Calculated properties

[r2SCAN] V2HfTa2C5 (Immm), +1.6% biaxial strain in the (010) plane: lattice parameter a = 3.155 angstrom, lattice parameter b = 4.381 angstrom, unit-cell edge length c = 15.69 angstrom, volumetric mass density = 10.76 g/cm3, average nearest-neighbour interatomic distance = 2.165 angstrom, minimum distance from Ta to its nearest neighbors = 2.188 angstrom
[rev-vdW-DF2] MnNiCl₂I₂ (Cm, #8), +0.8% [001] uniaxial strain: lattice parameter a = 12.56 angstrom, lattice parameter b = 3.795 angstrom, unit-cell edge length c = 6.605 angstrom, volumetric mass density = 4.700 g/cm3, average nearest-neighbour interatomic distance = 2.568 angstrom, minimum distance from Mn to its nearest neighbors = 2.505 angstrom
[PBE] B₂NSb (P3m1, #156), (0001) biaxial strain, ε = +1%: lattice parameter a = 3.261 angstrom, unit-cell edge length c = 5.385 angstrom, volumetric mass density = 5.271 g/cm3, average nearest-neighbour interatomic distance = 1.801 angstrom, minimum distance from N to its nearest neighbors = 1.544 angstrom, longest N bond length in the first coordination shell = 1.544 angstrom
[PBEsol] KLaZr2O6 (Pmm2), at 6 GPa: lattice parameter a = 4.034 angstrom, lattice parameter b = 8.209 angstrom, unit-cell edge length c = 4.051 angstrom, volumetric mass density = 5.650 g/cm3, average nearest-neighbour interatomic distance = 2.163 angstrom, minimum distance from K to its nearest neighbors = 2.824 angstrom
[r2SCAN] Ti3VSi8 (Amm2), -2.4% biaxial strain in the (001) plane: lattice parameter a = 6.942 angstrom, lattice parameter b = 3.413 angstrom, unit-cell edge length c = 13.58 angstrom, volumetric mass density = 4.327 g/cm3, average nearest-neighbour interatomic distance = 2.431 angstrom, minimum distance from Ti to its nearest neighbors = 2.503 angstrom
[PBE] Zr₁₈FeCo₄Si₄ (Pm, #6): lattice parameter a = 7.501 angstrom, lattice parameter b = 3.525 angstrom, unit-cell edge length c = 19.83 angstrom, lattice parameter β (conventional cell) = 100.8 deg
[PBE] CuGaAsCl (Cc, #9): lattice parameter a = 8.509 angstrom, lattice parameter b = 7.900 angstrom, unit-cell edge length c = 7.042 angstrom, volumetric mass density = 4.164 g/cm3, average nearest-neighbour interatomic distance = 2.344 angstrom, lattice parameter β (conventional cell) = 124.8 deg
[PBE] Sb₄Bi₃Br₃ (C2/m, #12), under 1 GPa: lattice parameter a = 23.05 angstrom, lattice parameter b = 4.008 angstrom, unit-cell edge length c = 7.215 angstrom, volumetric mass density = 6.869 g/cm3, average nearest-neighbour interatomic distance = 3.017 angstrom, minimum distance from Bi to its nearest neighbors = 2.959 angstrom
[PBE] Mn2CuAuIn8 (P422), -2% uniaxial strain along [110]: lattice parameter a = 6.717 angstrom, unit-cell edge length c = 5.646 angstrom, volumetric mass density = 8.405 g/cm3, average nearest-neighbour interatomic distance = 2.821 angstrom, minimum distance from Mn to its nearest neighbors = 2.823 angstrom, longest Mn bond length in the first coordination shell = 2.928 angstrom
[LDA] WTeO₃Se₃ (Cmm2, #35), under 1 GPa: lattice parameter a = 7.683 angstrom, lattice parameter b = 9.419 angstrom, unit-cell edge length c = 5.408 angstrom, volumetric mass density = 5.061 g/cm3, average nearest-neighbour interatomic distance = 2.102 angstrom, minimum distance from W to its nearest neighbors = 1.720 angstrom
[PBEsol] Ag5Ti2F13 (C2/m), +0.5% biaxial strain in the (001) plane: lattice parameter a = 11.29 angstrom, lattice parameter b = 5.762 angstrom, unit-cell edge length c = 8.314 angstrom, volumetric mass density = 5.441 g/cm3, average nearest-neighbour interatomic distance = 2.057 angstrom, minimum distance from Ag to its nearest neighbors = 2.341 angstrom
[rVV10] ZrMo₃Te₈ (Pm, #6), under 0.5 GPa: lattice parameter a = 6.635 angstrom, lattice parameter b = 3.573 angstrom, unit-cell edge length c = 13.66 angstrom, volumetric mass density = 7.195 g/cm3, average nearest-neighbour interatomic distance = 2.800 angstrom, minimum distance from Mo to its nearest neighbors = 2.739 angstrom
[PBEsol] Y₃Hf₃CoHg₂ (Amm2, #38), -0.8% [010] uniaxial strain: lattice parameter a = 3.482 angstrom, lattice parameter b = 14.12 angstrom, unit-cell edge length c = 8.270 angstrom, volumetric mass density = 10.31 g/cm3, average nearest-neighbour interatomic distance = 2.812 angstrom, minimum distance from Co to its nearest neighbors = 2.497 angstrom
[r2SCAN] TiNbSi₄ (Pmma, #51), (001) biaxial strain, ε = -4.5%: lattice parameter a = 3.413 angstrom, lattice parameter b = 3.373 angstrom, unit-cell edge length c = 14.38 angstrom, volumetric mass density = 5.079 g/cm3, average nearest-neighbour interatomic distance = 2.420 angstrom, minimum distance from Si to its nearest neighbors = 2.327 angstrom
[PBE+D3(BJ)] 1T-NbSe₂, (0001) biaxial strain, ε = -1.5%: lattice parameter a = 3.373 angstrom, unit-cell edge length c = 6.151 angstrom, volumetric mass density = 6.874 g/cm3, average nearest-neighbour interatomic distance = 2.588 angstrom, minimum distance from Se to its nearest neighbors = 2.588 angstrom, longest Se bond length in the first coordination shell = 2.588 angstrom [observed: unstrained NbSe2 (CdI2 type, P-3m1): a = 3.53, c = 6.29 Å (listed with 1050 C); unstrained NbSe2 (P63/mmc): density 6.3 g/cm³]
[PBE] Sn4GeSTe4 (R3m), +1% biaxial strain in the (11-20) plane: lattice parameter a = 4.408 angstrom, unit-cell edge length c = 55.74 angstrom, volumetric mass density = 5.835 g/cm3, average nearest-neighbour interatomic distance = 2.975 angstrom, minimum distance from S to its nearest neighbors = 2.815 angstrom, longest S bond length in the first coordination shell = 3.202 angstrom
[PBEsol] ScCu₃In₂O₆ (C2/m, #12), (001) biaxial strain, ε = +1.6%: lattice parameter a = 5.775 angstrom, lattice parameter b = 10.01 angstrom, unit-cell edge length c = 5.991 angstrom, volumetric mass density = 5.684 g/cm3, average nearest-neighbour interatomic distance = 1.908 angstrom, minimum distance from O to its nearest neighbors = 1.818 angstrom
[PBEsol] In₂PAs (P3m1, #156), P3m1 ordering, 50% unlike pairs: lattice parameter a = 4.222 angstrom, unit-cell edge length c = 13.87 angstrom, volumetric mass density = 5.204 g/cm3, average nearest-neighbour interatomic distance = 2.572 angstrom
[PBEsol] Cu₂ZnSnO₄ (P3̄m1, #164): lattice parameter a = 3.248 angstrom, unit-cell edge length c = 11.44 angstrom, volumetric mass density = 5.964 g/cm3, average nearest-neighbour interatomic distance = 1.885 angstrom
[PBEsol] LaScTa₂O₈ (Cm, #8), -0.75% [001] uniaxial strain: lattice parameter a = 14.99 angstrom, lattice parameter b = 3.895 angstrom, unit-cell edge length c = 5.446 angstrom, volumetric mass density = 7.051 g/cm3, average nearest-neighbour interatomic distance = 1.980 angstrom, minimum distance from Ta to its nearest neighbors = 1.836 angstrom
[PBEsol] KSnS₂ (R3̄m, #166): lattice parameter a = 3.940 angstrom, unit-cell edge length c = 22.12 angstrom, volumetric mass density = 3.716 g/cm3, average nearest-neighbour interatomic distance = 2.832 angstrom, minimum distance from K to its nearest neighbors = 3.158 angstrom, longest K bond length in the first coordination shell = 3.158 angstrom [observed: a = 3.67, c = 25.61 Å (diffraction)]
[PBEsol] rutile TiO₂: lattice parameter a = 4.594 angstrom, unit-cell edge length c = 2.940 angstrom, volumetric mass density = 4.274 g/cm3, average nearest-neighbour interatomic distance = 1.943 angstrom, minimum distance from Ti to its nearest neighbors = 1.943 angstrom, longest Ti bond length in the first coordination shell = 1.978 angstrom [observed: a = 4.58, c = 2.95 Å (rutile), density 4.24 g/cm³ (rutile, specific gravity)]
[PBE+U] RbV₃Ge₂O₉ (P6₃/mmc, #194): lattice parameter a = 6.005 angstrom, unit-cell edge length c = 13.94 angstrom
[r2SCAN] Y2OTe2 (P-6m2), -1% uniaxial strain along [0001]: lattice parameter a = 4.008 angstrom, unit-cell edge length c = 9.913 angstrom, volumetric mass density = 5.405 g/cm3, average nearest-neighbour interatomic distance = 2.728 angstrom, minimum distance from Te to its nearest neighbors = 3.003 angstrom, longest Te bond length in the first coordination shell = 3.042 angstrom
[PBEsol] CeRuPO (P4/nmm, #129), under 10 GPa: lattice parameter a = 3.922 angstrom, unit-cell edge length c = 7.564 angstrom, volumetric mass density = 8.223 g/cm3, average nearest-neighbour interatomic distance = 2.289 angstrom, minimum distance from P to its nearest neighbors = 2.293 angstrom, longest P bond length in the first coordination shell = 2.293 angstrom [observed: CeRuPO (tetragonal ZrCuSiAs type, P4/nmm) at ambient pressure: a = 4.027 Å (powder XRD)]
[PBE] Cs₂SnBr₂I₄ (Imm2, #44), -0.8% [001] uniaxial strain: lattice parameter a = 8.420 angstrom, lattice parameter b = 11.85 angstrom, unit-cell edge length c = 8.276 angstrom, volumetric mass density = 4.231 g/cm3, average nearest-neighbour interatomic distance = 3.093 angstrom, minimum distance from Cs to its nearest neighbors = 4.108 angstrom
[PBE+D3(BJ)] Zr₂Br₅Cl₃ (P1, #1): lattice parameter a = 6.370 angstrom, lattice parameter b = 6.505 angstrom, unit-cell edge length c = 7.761 angstrom, volumetric mass density = 3.710 g/cm3, average nearest-neighbour interatomic distance = 2.490 angstrom, minimum distance from Cl to its nearest neighbors = 2.331 angstrom
[rev-vdW-DF2] Mo₄SeTe₇ (P3m1, #156), -0.5% [11̄00] uniaxial strain: lattice parameter a = 3.505 angstrom, unit-cell edge length c = 27.98 angstrom, volumetric mass density = 7.538 g/cm3, average nearest-neighbour interatomic distance = 2.704 angstrom, minimum distance from Mo to its nearest neighbors = 2.573 angstrom, longest Mo bond length in the first coordination shell = 2.743 angstrom
[r2SCAN] TiGeSi2O8 (P3m1): lattice parameter a = 5.418 angstrom, unit-cell edge length c = 9.208 angstrom, volumetric mass density = 2.161 g/cm3, average nearest-neighbour interatomic distance = 1.661 angstrom
[PBEsol] HfNb₃N₄ (R3̄m, #166), under 8 GPa: lattice parameter a = 3.091 angstrom, unit-cell edge length c = 30.32 angstrom, volumetric mass density = 10.19 g/cm3, average nearest-neighbour interatomic distance = 2.182 angstrom, minimum distance from N to its nearest neighbors = 2.167 angstrom, longest N bond length in the first coordination shell = 2.200 angstrom
[PBE] Ir₂Cu₃Al₃ (P6̄m2, #187), under 4 GPa: lattice parameter a = 4.186 angstrom, unit-cell edge length c = 7.622 angstrom, volumetric mass density = 9.418 g/cm3, average nearest-neighbour interatomic distance = 2.452 angstrom, minimum distance from Al to its nearest neighbors = 2.417 angstrom, longest Al bond length in the first coordination shell = 2.754 angstrom
[r2SCAN] CdZn₄S₅ (P3m1, #156), (0001) biaxial strain, ε = -1%: lattice parameter a = 3.823 angstrom, unit-cell edge length c = 32.18 angstrom, volumetric mass density = 4.355 g/cm3, average nearest-neighbour interatomic distance = 2.343 angstrom, minimum distance from S to its nearest neighbors = 2.318 angstrom, longest S bond length in the first coordination shell = 2.525 angstrom